PET-OMat-S (machine-learned potential) gives the (110) facet of SnAgIn2 (P4/mmm) (4.7 Å film) a γ_surf of 0.4 J/m^2.
DFT (PBEsol) predicts that Al2Nb3Ti3C4 (P-3m1) has a formation energy of -0.8 eV/atom.
DFT (PBE) gives the (110) surface of rock-salt NaCl (Fm-3m) (6.0 Å film) a theoretical electronic band gap of 4.0 eV. As measured, bulk NaCl (Fm-3m) has a band gap of 9.0 eV.
DFT (PBEsol) predicts that the (101) facet of cooperite (PtS) (9.0 Å film) has a CBM depth below vacuum of 5.1 eV.
DFT (PBE) gives the (110) facet of GaP (3.9 Å film) a γ_surf of 0.6 J/m^2. Measurements on it find a surface energy of 1.9 J/m² (zinc-blende, (110) face).
DFT-LDA gives S_W^× in a sheet of WS2 (36-atom cell) a CBM depth below vacuum of 5.1 eV.
PBE+D3(BJ) predicts that a (11-20) film of AlBN2 (about 9 Å thick ({110} on the underlying cubic axes), with Sb for the outermost N) has an E_vac − E_VBM of 4.6 eV.
r2SCAN meta-GGA gives the (10-11) facet of GeSb2Se2Te2 (R-3m) (10.6 Å film) a mean distance to the closest neighbouring atom of 2.711 Å, a slab thickness between the outermost nuclei of 11.40 Å and a minimum atomic pair distance r_min of 2.496 Å.